formula; space group; case; theory; remark; result; expt.
ordered Sc0.4In0.2Ga0.4N; Immm; on the lattice of Sc2InAl2N5; DFT (r2SCAN); -; "mean nearest-neighbour (NN) spacing 2.139 Å; Ga-site bond length averaged over the 6 nearest neighbours 2.179 Å"; -
InGa3Sb4; P-43m; -1.5% biaxial strain in the (111) plane; B3LYP; doubtful: the run may have ended in a false, metastable or unconverged electronic or spin state; computed E_gap 0.62 eV; unstrained Ga0.75In0.25Sb (alloy, F-43m): band gap = 0.5 eV (polycrystal, 300 K, electrical and optical)
ordered In0.5Al0.5As0.5Sb0.5; R3m; -; DFT (LDA); -; "G_VRH 29.86 GPa; VRH Young's modulus 76.39 GPa; C11 103.8 GPa; C12 37.53 GPa; C13 31.46 GPa; C33 110.3 GPa"; -
CrSi2 (chromium disilicide); I4/mmm; -; DFT (r2SCAN); -; "G_VRH 191.1 GPa; VRH Young's modulus 443.4 GPa; structural energy difference relative to the P6422 form -20.06 meV atom⁻¹; Poisson's ratio (Voigt–Reuss–Hill average) 0.160; longitudinal wave velocity of the polycrystalline aggregate 9.570 km s⁻¹; polycrystalline transverse sound velocity 6.089 km s⁻¹"; CrSi2 (P6222): shear modulus = 147 GPa, Young's modulus = 347 GPa, Poisson's ratio = 0.16 (single crystal)
AuInSn2; P-3m1; -; DFT-PBEsol; -; "density of states within about 0.2 eV of the Fermi energy 0.357 states/eV per atom; average electron speed at the Fermi level 9.323 10⁵ m/s"; -
La2ScLuO6; Pm; -; DFT (r2SCAN); doubtful; directional harmonic mean hole mass ⟨1/mh*⟩⁻¹ 2.463 m₀; -
BAl2Sb3; I-4m2; -; DFT (r2SCAN); -; "density ρ 4.646 g/cm^3; mean nearest-neighbour (NN) spacing 2.519 Å; a 4.130 Å; lattice constant c 18.02 Å; B-site bond length averaged over the 4 nearest neighbours 2.413 Å"; -
ordered In0.75Ga0.25Te; I422; +3% biaxial strain in the (110) plane, other dimensions held; DFT (r2SCAN); -; "mean nearest-neighbour (NN) spacing 3.044 Å; shortest Te–neighbor distance in the first coordination shell 2.843 Å; maximum distance from Te to its first-shell neighbors 2.853 Å"; -
ordered MgGe0.5Si0.5O3; R3; +1% biaxial strain in the (0001) plane, other dimensions held; DFT-PBE; -; effective mass of electrons 0.39 m₀; -
VTaNbC3; P3m1; -; PET-OMat-S (machine-learned potential); -; "G_VRH 183.4 GPa; VRH Young's modulus 454.4 GPa; C11 522.6 GPa; C12 168.8 GPa; C13 182.1 GPa; C33 495.8 GPa"; -
WNbCo6; P4/mmm; +3.6% biaxial strain in the (001) plane; DFT-PBEsol; -; computed E_gap 0.00 eV; -
MnTiO3; R3c; -; DFT (r2SCAN); -; volume per atom 10.7 Å³ per atom; MnTiO3 (R-3): volume = 10.89 Å³/atom (diffraction)